Simulation summary

formula & symmetry & case & measured & method & result \\
\hline
Cu2MgSiSe3S & Cm, #8 & - & - & hybrid DFT (HSE06) & calculated lowest direct bandgap 2.22 eV \\
MgBeSn2P4 & I-4 & - & - & DFT (r2SCAN) & lattice thermal conductivity along the most conductive direction at 300 K (BTE, r2SCAN) 20.93 W/m·K; relative increase in r²SCAN κ_lat at T = 300 K on removing phonon-isotope scattering 9.1 % \\
Bi12AlO20 & I23 & - & - & r2SCAN+rVV10 & bulk elastic modulus 69 GPa \\
BiSb3Te6 & R3m, #160 & - & - & phonons at Γ and the response to a field (r2SCAN+rVV10) & static dielectric constant ε_s (AMSET input) 129.8; effective polar optical phonon energy 17 meV \\
Mg2Ni2Ga(110) surface & C2/c, #15 & spin polarization neglected & - & DFT (r2SCAN) & work function φ 3.56 eV \\
AgMg2InTe4 & I-42m, #121 & - & - & derived from AMSET without the carriers' screening of phonons (r2SCAN's bands fitted to HSE06's, with spin-orbit coupling), and from the phonons' Boltzmann equation (r2SCAN+rVV10) & dimensionless figure of merit at 300 K, optimised over hole concentration, using the computed phonon thermal conductivity 0.088 \\
NdMn2Si2 & I4/mmm & - & - & DFT (r2SCAN) & bulk elastic modulus 91 GPa \\
Sc2GeSe & R-3m, #166 & - & - & r2SCAN with the coupling to phonons & electronic heat capacity coefficient calculated with r2SCAN, after any correction for spin-orbit interaction 1.57 mJ/(mol K²) \\
LiMgP & P-43m, #215 & - & LiMgP (cubic MgAgAs type (C1b, half-Heusler), F-43m): band gap 2.3 eV (powder, 300 K, UV-Vis diffuse reflectance) & DFT (r2SCAN) & calculated band gap E_g 2.02 eV \\
Ba3Sb2O6 & P-1, #2 & - & - & self-consistent phonons (a learned potential corrected by r2SCAN, on DFT's structure as the potential relaxed it when warm) & onset temperature of phonon stability (SCPH, ML potential corrected to r²SCAN) 0.0 K; anharmonicity score at 300 K for classical nuclei from SCPH with an r²SCAN-corrected ML potential 0.29; static frequency of the softest cell-doubling mode at 300 K (SCPH, r2SCAN-corrected potential) 21 cm-1; static frequency of the lowest Γ-point optical phonon at 300 K from SCPH with an r2SCAN-corrected potential 36 cm-1; SCPH static frequency of the lowest Γ-point optical mode (if polar) at 300 K with an r2SCAN-corrected MLIP 36 cm-1; minimum static SCPH frequency in the supercell at 300 K with a machine-learned potential corrected to r2SCAN 21 cm-1 \\
AgCuHgSnS4 & I-4 & - & - & hybrid DFT (HSE06) & calculated lowest direct bandgap 0.75 eV \\
CaLaCoNbO6 & Pc, #7 & - & - & hybrid DFT (HSE06) & E_f -2.88 eV per atom \\
calcite-type AlBO3(10-14) surface & R-3c, #167 & - & - & r2SCAN+rVV10 & surface energy per unit area 1.29 J/m^2 \\
ScGa7N8 & Cm, #8 & - & - & hybrid DFT (HSE06) & calculated band gap E_g 3.38 eV \\
TiNbO4 & Cmmm, #65 & - & - & DFT (r2SCAN) & magnetization M 0.14 Bohr magnetons per atom \\
Ni2Se & Cmcm, #63 & - & - & G0W0@r2SCAN & τ_e at 2 eV (G₀W₀) 3.2 fs; single-shot GW inelastic MFP of excited electrons at 2 eV 1.62 nm; single-shot GW inelastic MFP of excited electrons at 5 eV 1.0 nm; G0W0 quasiparticle lifetime of holes 2 eV below the Fermi level 2.0 fs; G0W0 hole inelastic mean free path at 2 eV 0.3 nm \\
CaRhCu & Pnma, #62 & - & - & DFT (r2SCAN) & RMS Fermi velocity v_F,rms 2.25 10⁵ m/s; ħω_p,a 1.92 eV; plasma energy along the b direction 2.17 eV; plasma frequency ω_p along c 1.96 eV \\
ZrTa3C4 & Cmmm, #65 & - & - & DFT (r2SCAN) & modulus of elasticity in shear 222 GPa; Young's modulus 538 GPa \\
GeSeS & P21/c & - & - & DFT (r2SCAN) & bulk elastic modulus 12 GPa \\
Ba2FeO3Br & P4/nmm & - & - & r2SCAN+U+rVV10 & E_f -2.52 eV per atom \\
Y3Cu3Sb4 & I-43d, #220 & - & - & r2SCAN0 & calculated band gap E_g 1.27 eV \\
ZnAl2GeN4 & Pmn21, #31 & temperature: 300 & - & Boltzmann equation in r2SCAN & mean phonon thermal conductivity at 300 K calculated with the r2SCAN functional 71.18 W/m·K; smallest eigenvalue of the κ_L tensor at 300 K (r2SCAN-BTE) 63.60 W/m·K; r2SCAN Boltzmann-transport lattice thermal conductivity anisotropy (highest/lowest direction) at 300 K 1.19; r2SCAN average phonon linewidth-to-frequency ratio at 300 K 0.4 %; fraction of the phonon thermal conductivity carried by interband tunneling at 300 K (r2SCAN BTE) 0.23 % \\
NaTa3N5 & Cmcm, #63 & - & - & DFT (r2SCAN) & E_f -1.17 eV per atom \\
scheelite-type YAsO4 & I41/a & - & - & DD-RSH-CAM with spin-orbit coupling & calculated DD-RSH-CAM direct–fundamental gap difference E_g,dir − E_g 0.00 eV \\